Calculated properties

We ran SCAN on Au6SbAsO8 (space group #195) (same cell size and shape as Ag6SbAsO8) and found that its calculated band-gap energy is 0.00 eV.
We ran DFT-PBEsol on B5N2P3 (space group #44) (ε_biax = +2% in the (010) plane) and found that its strain energy E_s is 11.59 meV/atom and its average in-plane normal stress (+ tensile, − compressive) is 10.03 GPa.
We ran MACE-MPA-0+D3(BJ) (machine-learned potential) on Mo2S3Se (space group #156) (ε_[1-100] = -1%, uniaxial) and found that its strain energy E_s is 1.483 meV/atom and its applied uniaxial stress (σ > 0 for tension) is -2.593 GPa.
When SnSb (space group #187) is calculated with DFT-PBE, the average volume per atom is 27.6 Å³/atom. In experiments on SnSb (Fm-3m), the volume is 28.79 Å³/atom (diffraction).